Calculated properties

crystal	symmetry	case	functional	result	measured
Cd2SnZn2Te5	Cc	-	DFT-r2SCAN	mean electron mass 0.29 m_e	-
Ni<sub>5</sub>Ir	No. 189	(0001)-plane biaxial strain: +1.5%, cell clamped out of plane	DFT-PBEsol	net moment 0.68 μB/atom	-
hexagonal-diamond Ge	P63/mmc	-	MACE-MPA-0 (machine-learned potential)	volume 23.6 Å³/atom	Ge (Fd-3m): volume = 22.64 Å³/atom (298 K, diffraction)
ReMnB<sub>8</sub>	No. 10	-	DFT-r2SCAN	mean distance from the Re site to its 12 nearest neighbours 2.248 Å	-
Pt2Cu7	P-31m	-	DFT-PBEsol	volume 12.4 Å³/atom	-
Fe<sub>3</sub>NiO<sub>6</sub>	No. 65	uniaxial strain ∥ [001]: -3%	DFT-r2SCAN	density of states within about 0.2 eV of the Fermi level 0.199 states/eV per atom; spin polarisation near the Fermi level -42.92 %; largest spin moment on one atom 3.872 μB; energy relative to the unstrained cell 8.062 meV/atom; uniaxial stress, positive in tension -8.274 GPa	-
Zn<sub>3</sub>MgSr<sub>4</sub>Ge<sub>4</sub>	No. 12	-	DFT-PBEsol	longitudinal speed of sound in a polycrystal 4.382 km/s; transverse speed of sound in a polycrystal 2.695 km/s; elastic Debye temperature 305.4 K	-
BiInRb<sub>2</sub>Br<sub>6</sub>	No. 225	-	LAK	mean electron mass 0.20 m_e	-
Sr2HfNiO6	P4/mmm	-	DFT-r2SCAN	energy of formation -2.74 eV/atom	-
LuInSn2	P4/nmm	+3% shear strain between [110] and [001]	r²SCAN+SOC	density of states within about 0.2 eV of the Fermi level 0.408 states/eV per atom; energy relative to the unstrained cell 1.145 meV/atom; shear stress 0.405 GPa	-
Cs2Cd2AsBi	P4mm	-	DFT-PBEsol	volume 33.9 Å³/atom	-
Sc<sub>2</sub>Pr<sub>2</sub>SrO<sub>7</sub>	No. 139	-	DFT-r2SCAN	net moment 0.33 μB/atom	-
parkerite-type Bi<sub>2</sub>Pd<sub>3</sub>Se<sub>2</sub>	-	uniaxial strain ∥ [001]: -1.5%	PET-MAD-S 1.6 (machine-learned potential)	volume 22.3 Å³/atom	-
monoclinic Sr2LaWO6	C2/m	-	MS-B86bl	density of states within about 0.2 eV of the Fermi level 0.433 states/eV per atom	-
C<sub>4</sub>H<sub>12</sub>Br<sub>4</sub>FeAs	No. 216	-	DFT (LDA)	largest spin moment on one atom 3.548 μB; hole mass (harmonic mean over directions) 1.356 m_e	-
C<sub>10</sub>H<sub>16</sub>N<sub>4</sub>O<sub>4</sub>	No. 14	pressurized to 3 GPa	optPBE-vdW	lowest optical phonon at the zone centre (negative if imaginary) 21.18 cm⁻¹	-
LuZn<sub>2</sub>SbO<sub>6</sub>	No. 12	-	DFT-PBEsol	onset of strong absorption (10 per μm) 3.805 eV; reflectance at 589 nm 15.86 %; refractive index at 589 nm 2.320; extinction coefficient at 589 nm 0.079; refractive index at 193 nm 2.509; extinction coefficient at 193 nm 0.765	-
rhombohedral NaSc2AsO6	R3	-	DFT-PBEsol	lowest optical phonon at the zone centre (negative if imaginary) 138.0 cm⁻¹; mean electronic relative permittivity 4.204; long-wavelength refractive index (mean over directions) 2.050; birefringence (extraordinary less ordinary index) -0.050	-
Rh<sub>3</sub>Ta<sub>2</sub>Y<sub>2</sub>	No. 166	-	BEEF-vdW	energy of formation -0.42 eV/atom	-
Cu<sub>2</sub>Co<sub>2</sub>Hf<sub>3</sub>	No. 139	pressurized to 3 GPa	DFT-r2SCAN	volume 15.2 Å³/atom	-
Cr<sub>4</sub>W<sub>4</sub>Ta	No. 139	+2% equibiaxial strain in (001)	HSEsol	computed band gap 0.00 eV	-
CdCu<sub>2</sub>SiS<sub>2</sub>Se<sub>2</sub>	No. 5	-	mBJ	hole mass (harmonic mean over directions) 0.759 m_e	-
MoTiSiC3	P3m1	-	DFT-HSE06	computed band gap 0.00 eV	-
SmNaTl<sub>2</sub>Cl<sub>6</sub>	No. 225	-	PET-OMat-S (machine-learned potential)	energy of formation -1.84 eV/atom	-